Computed values

## (110) cubic Fe7Pt surface (No. 229)
RPBE results
remark: on the Fe side of (110), next to Fe
barrier to splitting gaseous CO in RPBE: 0.04 eV
barrier to splitting adsorbed CO in RPBE: 1.57 eV
transition-state energy for splitting CO in RPBE: 0.04 eV
energy of CO's fragments side by side in RPBE: -1.13 eV

## Ba2Cu2S3 (C2/m)
HSE06 results
computed band gap: 1.76 eV

## (101) tetragonal LaMo2O8Tl surface (No. 82)
r2SCAN results
surface energy: 0.50 J/m²

## cubic SnTe, no spin
r²SCAN+rVV10 results
volume: 31.7 Å³ per atom
experimental value: SnTe (Fm-3m): volume 31.11 Å³/atom (diffraction)

## Ti2V4O9 (P-3c1)
r²SCAN+U+rVV10 results
bulk modulus: 215 GPa

## scheelite-type NaO4Re
r²SCAN+rVV10 results
density: 5.68 g/cm³
energy above competing phases: -192 meV/atom
cohesive energy: 5.42 eV/atom
experimental value: density 5.39 g/cm³

## (010) orthorhombic B3Hf2 surface (No. 63)
the study of adsorption in HSE06 (starting from r²SCAN's structures) results
adsorption energy of H by HSE06: -1.086 eV
adsorption energy of CO by HSE06: -4.02 eV
adsorption energy of H less that of CO by HSE06: 2.93 eV

## MnP-type IrSi, single germanium impurity atom
r2SCAN results
heat of solution of Ge on Si's site: -0.25 eV
heat of solution of Ge on Si's site at saturation: 0.02 eV
change of volume by one atom of Ge on Si's site: 2.2 Å³
binding energy of Ge on Si's site with a vacancy: 0.19 eV